[MVS] ordered TiP₀.₅Sb₀.₅ (P6₃/mmc), +2% axial strain along [11-20] at fixed cross-section: density of states within about 0.2 eV of the Fermi level = 0.357 states/eV per atom
[PBEsol] ThSi2-type YSi2 (I41/amd): density of states within about 0.2 eV of the Fermi level = 0.409 states/eV per atom
[vdW-DF-cx] Ag4In3SbO4S4 (I4mm) (remark: doubtful: it includes the strain energy of another functional's geometry): formation energy = -0.76 eV per atom
[PET-OMat-S (machine-learned potential)] Ta8Ni3Pt (I4/m): bulk modulus = 212 GPa
[r2SCAN] W3Sn (Pm-3n): density = 16.67 g/cm³, mean distance to the nearest neighbour = 2.631 Å, lattice constant a = 5.111 Å, mean distance from the W site to its 14 nearest neighbours = 2.970 Å
[PET-OMAD-S (machine-learned potential)] ordered Ge₀.₈Sn₀.₂S₀.₂Te₀.₈ (R-3m), under an applied pressure of 2 GPa: volume = 24.3 Å³ per atom
[r2SCAN] HgO₄W (Cmcm) (remark: doubtful: two programs disagree under PBEsol): energy relative to the I41/a structure = 7.98 meV/atom
[r2SCAN+D3(BJ)] Hf₂S₄Se₆Sn₃ (P3m1), +1.5% isotropic strain within the (0001) plane: calculated band gap = 0.89 eV
[r2SCAN] S₃SeSn₇Te₃ (R3m) (remark: doubtful: the gap is so narrow that the bands may be crossed or inverted): calculated smallest direct gap = 0.276 eV
[PET-MAD-S 1.6 (machine-learned potential)] Rh₃Ti₂ (Immm): bulk modulus = 177 GPa
[r2SCAN] Fe₃Sn₃V₂ (Pmmm), in the unit cell of Mn₂Fe₃Sn₃: density of states within about 0.2 eV of the Fermi level = 0.594 states/eV per atom, spin polarisation near the Fermi level = -19.46 %, largest spin moment on one atom = 2.621 μB
[vdW-DF] C₈H₂₆Al₂N₄ (P-1): mean electron effective mass = 1.21 electron masses
[r2SCAN] Al₂OSr₆ (Fm-3m): volume = 33.1 Å³ per atom
[PBEsol] Ir₃Ru (Pm-3m): bulk modulus = 381 GPa [experiment: Ir0.75Ru0.25 (alloy, Fm-3m): bulk modulus = 332 GPa (X-ray diffraction in a diamond anvil cell)]
[AM05] BrF₃PdTl₂ (Amm2), strained +6.75% in shear between [001] and [100]: hole mass (harmonic mean over directions) = 1.065 m_e, energy relative to the unstrained cell = 1.373 meV/atom, shear stress = 0.285 GPa
[HSE06@PBE] AlH3 (R-3c), at 15 GPa: calculated band gap = 3.90 eV [experiment: AlH3 (R-3c) at ambient pressure: optical gap = 3.72 eV (powder, UV-vis diffuse reflectance absorption edge)]
[HISS] Rb₂S₆Tb₃Tl (C2/m), under an applied pressure of 0.5 GPa: net magnetic moment = 1.50 μB per atom
[HSE06+D3(BJ)] C₁₀H₄Bi₂S₂ (P2₁/c), +1% isotropic strain within the (001) plane: energy relative to the unstrained cell = 0.653 meV/atom, mean in-plane stress, positive in tension = 0.699 GPa
[PET-OMat-S (machine-learned potential)] MnPtCo4 (Cmmm): formation energy = -0.07 eV per atom
[r2SCAN+rVV10] P₂Rh₃ (P-4m2): volume = 13.8 Å³ per atom
[PBEsol] Fe6PdPt3Ni4 (P1): formation energy = -0.07 eV per atom
[r2SCAN] ordered SnSe₀.₅Te₀.₅, isolated sheet, biaxially strained in plane by -2.4%: ionization potential = 3.81 eV
[MN12-SX] PtS₃SeZr (Pm): calculated smallest direct gap = 1.771 eV
[PBEsol] Ba3Mg3In2Ga (P-62m), +2% biaxial strain in the (11-20) plane: density of states within about 0.2 eV of the Fermi level = 0.850 states/eV per atom, energy relative to the unstrained cell = 3.518 meV/atom, mean in-plane stress, positive in tension = 0.917 GPa
[MACE-MPA-0 (machine-learned potential)] CoCr₈ (I4/mmm), +3% isotropic strain within the (001) plane: volume = 12.2 Å³ per atom
[r2SCAN] Ba₂O₈P₂Sr (R-3m): mean electron effective mass = 0.90 electron masses
[PET-MAD-S 1.6 (machine-learned potential)] S₇SeSn₃Ti (R3m), ε_[0001] = +2%, uniaxial: energy relative to the unstrained cell = 2.432 meV/atom, uniaxial stress, positive in tension = 1.692 GPa
[PBEsol] CdSnTe₄Zn₂ (I-4): formation energy = -0.23 eV per atom
[r2SCAN] C₂CoLiO₆ (R-3): volume = 8.5 Å³ per atom
[HSE06] ordered KSbS₀.₅Se₁.₅ (P1): formation energy = -0.78 eV per atom
[HSEsol] AgZn₅ (I4/mcm): volume = 16.2 Å³ per atom
[PET-OMAD-S (machine-learned potential)] Pb4SnS5 (R-3m): volume = 25.3 Å³ per atom